Simulation summary

r2SCAN+D3(BJ) run on Au2N2C2SO in Pm, cell parameters taken from Ag2N2C2SO (remark: doubtful) finished: harmonic average of the effective mass of holes over crystal directions = 1.037 mₑ
SevenNet-l3i5 (machine-learned potential) run on TiNi2 in Immm (remark: doubtful: it relaxed to a cell whose proportions differ from the given one's by over 8%) finished: Voigt–Reuss–Hill shear modulus = 49.44 GPa, aggregate Young's modulus Y (VRH) = 137.3 GPa, polycrystalline Poisson's ratio ν (Hill average) = 0.388
PBEsol run on Ag2CuPO4 in P1 finished: harmonic average of the effective mass of holes over crystal directions = 2.345 mₑ
WC run on YPd2Al in P63/mmc, +2% biaxial strain in the (0001) plane finished: average DOS within approximately ±0.2 eV of the Fermi level = 0.564 states/eV per atom
r2SCAN+rVV10 run on C6H8N3O5Re in P-1, under 2 GPa finished: average volume per atom = 9.0 Å³/atom; vs experiment: C6H8N3O5Re (P-1) at ambient pressure: volume 10.56 Å³/atom (292 K, diffraction)
LDA+U run on perovskite thallium manganese trifluoride, ε_[001] = -1%, uniaxial finished: magnetic moment = 0.00 μ_B/atom
r2SCAN run on ZnCd3S4 in Pm finished: absorption edge at α = 10 μm⁻¹ = 3.445 eV, spectral reflectance at 589 nm = 19.00 %, index of refraction at 589 nm = 2.522, imaginary part of the refractive index at 589 nm = 0.224, index of refraction at 193 nm = 2.397, imaginary part of the refractive index at 193 nm = 1.347
PBEsol run on Sc2Ru3Co in R-3m, ε_[0001] = +1%, uniaxial finished: unit-cell edge length a = 5.053 angstrom, lattice constant c = 12.37 angstrom, ρ_calc = 8.235 g cm⁻³, average nearest-neighbor distance = 2.670 angstrom, shortest Sc–neighbor distance in the first coordination shell = 2.959 angstrom, longest center-to-vertex distance in the Sc coordination polyhedron = 3.098 angstrom